Simulation summary

Calculations on triclinic Ho$_{4}$Zr$_{3}$O$_{12}$ (P$\bar{1}$, no. 2) with HSE (remark: 4f levels left out) yield a computed band gap of 5.8 eV.
Measurements on InTe (I4/mcm) find a band gap of 0.4 eV (tetragonal TlSe-type, 77 K, scanning tunnelling spectroscopy). With r²SCAN+rVV10, we obtain for tetragonal indium monotelluride (I4/mcm, no. 140) a computed band gap of 0.0 eV.